Calculated properties

Q: What does r2SCAN meta-GGA give for K₂TeBr₄I₂ in I4/m, tetragonal (-1.5% biaxial strain in the (001) plane) (remark: without LO-TO splitting)?
A: The highest zone-center phonon is 178 cm⁻¹.

Q: What does r2SCAN meta-GGA give for GaScN2 in C2/m (remark: without LO-TO splitting)?
A: The highest zone-center phonon is 718 cm⁻¹.

Task: estimate the GFN1-xTB (tight binding) result for WSe3 in Im-3 (-2% biaxial strain in the (001) plane) (remark: without LO-TO splitting).
Answer: highest zone-center phonon 310 cm⁻¹

Task: estimate the DFT (PBEsol) result for NiCo₂Sn₂ in P3m1, trigonal (remark: without LO-TO splitting).
Answer: highest zone-center phonon 306 cm⁻¹

Task: estimate the vdW-DF3-opt1 result for ordered Mg₀.₅Hg₀.₅Se₀.₇₅Te₀.₂₅ in P3m1, trigonal (+2% biaxial strain in the (0001) plane) (remark: without LO-TO splitting).
Answer: highest zone-center phonon 297 cm⁻¹

Task: estimate the r2SCAN meta-GGA result for BeCdGe₂P₄ in I-4, tetragonal (remark: without LO-TO splitting).
Answer: highest zone-center phonon 518 cm⁻¹

Task: estimate the DFT (PBEsol) result for In₂BP₃ in I-4m2, tetragonal (+3% uniaxial strain along [001]) (remark: without LO-TO splitting).
Answer: highest zone-center phonon 602 cm⁻¹

Task: estimate the DFT (PBEsol) result for WTiRuNi in Pmmm, orthorhombic (remark: without LO-TO splitting).
Answer: highest zone-center phonon 303 cm⁻¹

Task: estimate the CHGNet 0.3.0 (machine-learned potential) result for cooperite (PtS) (-1.5% uniaxial strain along [100]) (remark: without LO-TO splitting).
Answer: highest zone-center phonon 199 cm⁻¹

Q: What does DFT (PBEsol) give for 2H-Ag (+2.25% shear strain between [0001] and [11-20]) (remark: without LO-TO splitting)?
A: The highest zone-center phonon is 173 cm⁻¹.

Q: What does HSE06 hybrid DFT give for Cu2ZnSiSSe3 in Cm (remark: without LO-TO splitting)?
A: The highest zone-center phonon is 472 cm⁻¹.

Q: What does B3LYP give for ordered Al₀.₅Ga₁.₅Te₃ in P1, triclinic (remark: without LO-TO splitting)?
A: The highest zone-center phonon is 332 cm⁻¹.

Task: estimate the DFT (PBEsol) result for Rb2PdH6 in Fm-3m (remark: without LO-TO splitting).
Answer: highest zone-center phonon 1951 cm⁻¹

Q: What does r2SCAN meta-GGA give for Rb₂TlSbO₄ in Imm2, orthorhombic (remark: without LO-TO splitting)?
A: The highest zone-center phonon is 744 cm⁻¹.

Experiment gives unstrained CdGeAs2 (I-42d) a highest zone-centre phonon of 273.7 cm⁻¹ (room-temperature micro-Raman).
Q: What does DFT (PBEsol) give for chalcopyrite CdGeAs₂ (+1.2% shear strain between [001] and [110]) (remark: without LO-TO splitting)?
A: The highest zone-center phonon is 260 cm⁻¹.

Task: estimate the DFT (PBEsol) result for Hf₂ZrN in Cmmm, orthorhombic (-1.2% uniaxial strain along [010]) (remark: without LO-TO splitting).
Answer: highest zone-center phonon 636 cm⁻¹